DFT results

Formula & Space group & Theory & Result & experiment \\
\hline
Mn5Si3-type Zr$_{5}$Si$_{3}$ & P6$_{3}$/mcm & vdW-DF3-opt2 & a-axis length 7.969 Å; cell length c 5.540 Å & a = 7.87, c = 5.547 Å (impurity-stabilised (C, N, B or O)) \\
orthorhombic perovskite MnNaF$_{3}$ & - & r2SCANh & bulk elastic modulus 69 GPa & - \\
CsGeB$_{3}$O$_{7}$ & Pna2$_{1}$ & B3LYP & atomic volume 14.8 Å3/atom & volume = 13.69 Å³/atom (293 K, diffraction) \\
LiN$_{3}$ & C2/m & revPBE & bulk elastic modulus 29 GPa & bulk modulus = 19.1 GPa (equation of state) \\